Simulation summary

According to r2SCAN+U, MgNi6O7 (space group R-3) has an E_form of -1.5 eV/atom. According to DFT (r2SCAN), Rb3Mo2Cl9 (space group R3m) has a cell volume per atom of 28 Å3/atom. In the lab, Rb3Mo2Cl9 (P63/mmc) shows a volume of 27.00 Å³/atom (diffraction). At the r2SCAN+rVV10 level, Ac2ThGeSe3 (space group Cc) shows a D_calc of 8.40 g/cc, an E_hull (compound itself excluded from the hull) of 101 meV/atom and a cohesive energy E_c of 5.60 eV/atom. According to r2SCAN+U+rVV10, LiVCl3 (space group P6_322) has an E_form of -1.8 eV/atom. At the DFT (r2SCAN) level, VSiN2 (space group R-3m) shows a cell volume per atom of 8 Å3/atom. At the DFT-PBEsol level, Ag2CoF5 (space group C2/c) shows an E_form of -1.3 eV/atom. According to r2SCAN+rVV10, NaAgCrO4 (space group Cmcm) has a theoretical minimum direct energy gap of 1.54 eV. According to DFT (r2SCAN), ordered K0.5Li0.5VO3 (space group Fdd2) has a magnetic moment per atom of 0.0 μB per atom. At the DFT (r2SCAN) level, LiRhTl2 (space group Fm-3m) shows a D_calc of 11.68 g/cc, an E_hull (compound itself excluded from the hull) of 14 meV/atom, a cohesive energy E_c of 2.94 eV/atom and a density of states at the Fermi energy of 0.35 per eV per atom. According to DFT (r2SCAN), GdRu2Ge2 (space group I4/mmm) has an E_form of -0.7 eV/atom. According to r2SCAN+rVV10, SnBr2 (space group P6_3/m) has a theoretical minimum direct energy gap of 2.72 eV. In the lab, SnBr2 (Pnma) shows a band gap of 3.4 eV. According to DFT-PBE, CeRh3Ga2 (space group P6/mmm) has a theoretical bandgap energy of 0.0 eV. According to DFT (r2SCAN), HfOsGe (space group P-62m) has an E_form of -0.6 eV/atom. At the DFT-PBE level, OsBeSi (space group I4mm) shows an E_form of -0.5 eV/atom. According to hybrid DFT (HSE06), NaC2O2 (space group Immm) has a magnetic moment per atom of 0.0 μB per atom. According to r2SCAN+rVV10, Si6C8N3F15 (space group P3) has a cell volume per atom of 12 Å3/atom. At the DFT-PBE level, CaGeB3 (space group Cmmm) shows a magnetic moment per atom of 0.0 μB per atom. At the r2SCAN+rVV10 level, CuS2 (space group C2/m) shows a D_calc of 4.31 g/cc, an E_hull (compound itself excluded from the hull) of 23 meV/atom, a cohesive energy E_c of 3.62 eV/atom and a density of states at the Fermi energy of 0.42 per eV per atom. In experiments on CuS2 (pyrite type, Pa-3), the density is 4.24 g/cm³. According to hybrid DFT (HSE06), Y3O3ICl2 (space group C2/m) has a theoretical minimum direct energy gap of 4.59 eV. According to DFT-PBE, CaBe5N4 (space group I-4) has a magnetic moment per atom of 0.0 μB per atom. At the DFT (r2SCAN) level, SrSiN2 (space group Pna21) shows a magnetic moment per atom of 0.0 μB per atom. At the r2SCAN+U level, PrMoO3 (space group Pnma) shows a cell volume per atom of 13 Å3/atom. According to DFT (r2SCAN), Ge3N4 (space group P-3m1) has a magnetic moment per atom of 0.0 μB per atom. According to r2SCAN+U+rVV10, MnF2 (space group P-31m) has a bipolar splitting energy of 0.00 eV. According to r2SCAN+D3, YOI (space group P4/nmm) has a magnetic moment per atom of 0.0 μB per atom. According to r2SCAN+U+rVV10, Mn4AsCl5 (space group C2/m) has a magnetic moment per atom of 0.0 μB per atom. At the DFT (r2SCAN) level, SrLuCuSe3 (space group Cmcm) shows a theoretical bandgap energy of 1.4 eV. According to r2SCAN+U, orthorhombic CrVO4 (space group Cmcm) has a largest atom-resolved magnetic moment of 2.38 μB, a volume magnetization μ_0M of 0.00 T and a ferromagnetic stabilization energy relative to the lowest competing magnetic order of -8 meV per magnetic atom. Measurements on it find an ordered moment of 2.1 μB (powder, for Cr, 4.2 K, low-resolution neutron diffraction). At the r2SCAN+U level, LiV2O5 (space group Cmcm) shows a magnetic moment per atom of 0.0 μB per atom. According to r2SCAN+U, Li3MnCrO5 (space group C2/m) has a magnetic moment per atom of 0.0 μB per atom. According to DFT (r2SCAN), Rh3PdAl3 (space group R-3) has a cell volume per atom of 14 Å3/atom. At the hybrid DFT (HSE06) level, Sr2FeSbO6 (space group C2/m) shows a theoretical bandgap energy of 3.5 eV.